{"formula": "hexagonal NbS", "sg": "P-6m2", "case": "-2% equibiaxial strain in (10-10)", "experiment": "unstrained NbS (WC type, P-6m2): a = 3.32, c = 3.23 Å (S-poor, in equilibrium with Nb, X-ray powder diffraction)", "xc": "r2SCAN meta-GGA", "c lattice constant [Å]": 3.248, "theoretical density [g/cm³]": 6.794, "average nearest-neighbour interatomic distance [Å]": 2.497, "d_min(S–first shell) [Å]": 2.497, "maximum distance from S to its first-shell neighbors [Å]": 2.512, "strain perpendicular to the (10-10) plane [%]": 1.724}
{"formula": "orthorhombic Nb3Au", "sg": "Cmmm", "experiment": "Nb3Au (Pm-3n): volume 17.73 Å³/atom (diffraction)", "xc": "r²SCAN+rVV10", "atomic volume [Å³/atom]": 17.8}
{"formula": "monoclinic CuGaTe2", "sg": "Cm", "xc": "HSEsol", "atomic volume [Å³/atom]": 26.8}
{"formula": "trigonal Ta4Nb2C3", "sg": "P3m1", "xc": "PET-OMAD-S (machine-learned potential)", "isotropic shear modulus μ (Hill approximation) [GPa]": 95.08, "isotropic Young's modulus in the Voigt–Reuss–Hill (VRH) scheme [GPa]": 248.9, "C11 [GPa]": 396.9, "C12 [GPa]": 112.0, "C13 [GPa]": 137.2, "C33 [GPa]": 387.1}